DFT results

vdW-DF-cx gives NbSe2Cl2 (C2/m) an atomic volume of 23.0 Å³ per atom. In experiments on NbSe2Cl2 (P-1), the volume is 23.68 Å³/atom (diffraction).
DFT-PBE gives monoclinic Rb1 S1 Tl1 (P2₁/m, no. 11) an atomic volume of 36.4 Å³ per atom.
DFT-PBE gives cubic B1 Ir3 Lu1 (Pm3̄m, no. 221) a magnetization M of 0.00 Bohr magnetons per atom.
DFT (r2SCAN) predicts that hexagonal Br3 K1 V1 (P6₃/mmc, no. 194) has a magnetization M of 0.00 Bohr magnetons per atom.